First-principles data

We ran PBE on the (0 0 1) surface of hafnium palladium silicide HfPdSi (Pnma, orthorhombic) (t_film = 11.3 Å) and found that its work function is 3.84 eV. Measurements on the (110) surface of Mo (Im-3m) find a work function of 4.95 eV ((110) face). We ran revPBE on a (1 1 0)-oriented Mo surface (Im-3m, cubic) (t_film = 4.4 Å) and found that its work function is 4.23 eV. We ran PBEsol on the (0 1 0) surface of vanadium cobalt silicide VCoSi (Pnma, orthorhombic) (t_film = 8.8 Å) and found that its work function is 4.79 eV. When a (0 1 0)-oriented intermetallic PtPdMg2 surface (C2/m, monoclinic) (t_film = 4.5 Å) is calculated with r2SCAN, the work function is 3.89 eV.